First-principles data

At the DFT (PBEsol) level, SnMg<sub>3</sub>Te<sub>4</sub> in R-3m shows a density of states within about 0.2 eV of the Fermi energy of 0.057 states/eV per atom.
At the DFT (r2SCAN) level, SnZn<sub>2</sub>Pb<sub>4</sub>Te<sub>7</sub> in R3m shows a mean atomic volume of 33.2 Å^3/atom.
At the hybrid DFT (HSE06) level, GaAuSe<sub>2</sub> in I-42m shows a theoretical bandgap of 2.11 eV.
At the HISS+SOC level, Ga<sub>3</sub>InP<sub>2</sub>Sb<sub>2</sub> in R3m shows a mean atomic volume of 25.3 Å^3/atom.
At the DFT (PBEsol) level, MgPdPtZr in F-43m shows a lowest optical phonon frequency at Γ (imaginary shown as negative) of 82.63 cm^-1.
According to DFT (r2SCAN), KCsSeS in P3m1 has a formation energy of -1.12 eV atom⁻¹.
According to hybrid DFT (HSE06), Cu2CoSnS4 in I-42m (remark: not the ground state) has a mean atomic volume of 20.0 Å^3/atom. In experiments on it, the volume is 19.63 Å³/atom (diffraction).
At the DFT (PBEsol) level, NbRuCuAl in F-43m shows a formation energy of -0.29 eV atom⁻¹.
According to DFT (LDA), LaAlPb in I41md has a lowest optical phonon frequency at Γ (imaginary shown as negative) of -90.68 cm^-1.
According to Tersoff (force field), beryllia in F-43m (biaxially strained by +2% in the (110) plane) has a strain energy per atom of 9.287 meV per atom and an average in-plane stress (tensile positive) of 9.689 GPa.
According to DFT (r2SCAN), Ca<sub>2</sub>SrAs<sub>2</sub> in P-3m1 (biaxially strained by -2.4% in the (0001) plane) (remark: without LO-TO splitting) has a maximum zone-center phonon frequency (no LO-TO splitting) of 233 cm^-1.
At the PBE0 level, ZnHg<sub>6</sub>S<sub>2</sub>Se<sub>5</sub> in R3m shows a mean atomic volume of 27.4 Å^3/atom.